[DFT-r2SCAN] Zr-Tc-Ga compound Zr₃Tc₂Ga in P3̄m1: cell volume per atom = 18.0 Å³ per atom
[DFT-r2SCAN] MgHg2ZnSe4 in I-4: cell volume per atom = 26.8 Å³ per atom
[r²SCAN+D4] cadmium iodide Cd₃I₂ in Fddd: cell volume per atom = 37.2 Å³ per atom
[r²SCAN+D4] YSbS₃ in P2₁/m: cell volume per atom = 23.0 Å³ per atom
[DFT-r2SCAN] Li-Sr-Al compound Li₉SrAl₃ in C2/m: cell volume per atom = 20.4 Å³ per atom
[r²SCAN0] YGG (Y₃Ga₅O₁₂): cell volume per atom = 11.4 Å³ per atom; vs measured: volume 11.55 Å³/atom (diffraction)
[r²SCAN0] SrP₂O₆ in P2₁/c: cell volume per atom = 13.7 Å³ per atom; vs measured: volume 13.76 Å³/atom (diffraction)
[optB86b-vdW] Ge₃Te₄ in R3̄m: cell volume per atom = 27.4 Å³ per atom
[DFT-r2SCAN] 3R-AgNiO₂: cell volume per atom = 11.3 Å³ per atom; vs measured: volume 11.45 Å³/atom (diffraction)
[r²SCAN+U] LiMn₂P₃O₁₀ in P2₁/m: cell volume per atom = 11.5 Å³ per atom
[r²SCAN+rVV10] lanthanum silver cadmium arsenide LaAgCdAs₂ in P3m1: cell volume per atom = 23.9 Å³ per atom
[DFT-r2SCAN] LaMg₄O(BO₃)₃ in Cm: cell volume per atom = 10.6 Å³ per atom
[r²SCAN+rVV10] neodymium copper antimonide Nd₃Cu₃Sb₄ in I4̄3d: cell volume per atom = 22.8 Å³ per atom
[HSE06+D3] Li₂SiS₃ in Cmc2₁: cell volume per atom = 18.4 Å³ per atom
[DFT-r2SCAN] Mn-Al compound MnAl₂ in I4/mmm: cell volume per atom = 14.1 Å³ per atom
[DFT-HSE06] bismuth indium sulfide BiIn₃S₆ in P2₁/m: cell volume per atom = 27.6 Å³ per atom
[vdW-DF-cx] lanthanum palladium hydride LaPd₃H₆ in R3: cell volume per atom = 9.8 Å³ per atom
[r²SCAN+rVV10] barium gallium selenide BaGa₂Se₄ in Cccm: cell volume per atom = 28.6 Å³ per atom
[DFT-r2SCAN] PbMn7O12 in Im-3: cell volume per atom = 10.2 Å³ per atom
[DFT-r2SCAN] zirconium titanium arsenide ZrTi₃As₄ in P3m1: cell volume per atom = 18.1 Å³ per atom
[DFT-r2SCAN] La₄MgSi₃O₁₃ in P6₃: cell volume per atom = 13.2 Å³ per atom
[DFT-r2SCAN] rock-salt InP in Fm-3m: cell volume per atom = 20.7 Å³ per atom; vs measured: InP (F-43m): volume 25.27 Å³/atom (diffraction)
[DFT-r2SCAN] Ca3MoO6 in R-3: cell volume per atom = 13.8 Å³ per atom
[DFT-PBEsol] Ho3SnN in Pm-3m: cell volume per atom = 20.8 Å³ per atom